[DFT (LDA)] PbZn4S3Se2 (space group No. 12) (remark: doubtful: it includes the strain energy of another functional's geometry): enthalpy of formation = -0.55 eV/atom
[vdW-DF2] Ga2GeN (space group No. 194) (remark: doubtful: it includes the strain energy of another functional's geometry): enthalpy of formation = 0.40 eV/atom
[DFT (r2SCAN)] HfZrV6Ge4 (space group Amm2), +2.4% biaxial strain in the (001) plane, other dimensions held: mean nearest-neighbor separation = 2.633 Å, shortest bond length from V to its first coordination sphere = 2.603 Å, longest V–neighbour distance in the first coordination sphere = 3.414 Å
[DFT-PBEsol] TiWCo5CuAl4 (space group No. 47): mean atomic volume = 12.1 Å3/atom
[HSE06+D3] C26H18Se2 (space group No. 2), at 2 GPa: calculated minimum direct energy gap = 2.616 eV
[MACE-MPA-0 (machine-learned potential)] Cd5Hg3Se6Te2 (space group No. 160): enthalpy of formation = -0.44 eV/atom
[HISS] ErPdAs2 (space group No. 129), on the lattice of UPdAs2: magnetic moment = 0.67 μB per atom
[rVV10] Zr2TiS2Se4 (space group No. 156), -1% biaxial strain in the (0001) plane: mean atomic volume = 23.6 Å3/atom
[DFT-PBEsol] Cu3SbSe4 (space group I-42m): mean atomic volume = 22.1 Å3/atom [experimental value: volume 22.59 Å³/atom (diffraction)]
[rSCAN] Co3Ni (space group P-6m2): calculated energy band gap = 0.00 eV
[DFT (r2SCAN)] TlHF2 (space group P63/mmc) (remark: doubtful: two programs disagree under PBEsol): transverse acoustic velocity vT in polycrystalline form = 0.546 km/s, elastic-constant Debye temperature TD = 69.17 K
[SOGGA] Sc2IrRuCo4C2 (space group I4/mmm) (remark: doubtful: it includes the strain energy of another functional's geometry): enthalpy of formation = -0.32 eV/atom
[PBEsol+DMFT] Zr6FeAl2 (space group No. 189): calculated energy band gap = 0.00 eV
[r²SCAN+D3(BJ)] W2TiS5Te (space group No. 8) (remark: doubtful: the gap is so narrow that the bands may be inverted): me* = 1.77 m0
[DFT (r2SCAN)] YCuGeS3 (space group P21/m): me* = 0.95 m0
[B3PW91] Ge6SnSe8 (space group R-3): calculated energy band gap = 1.27 eV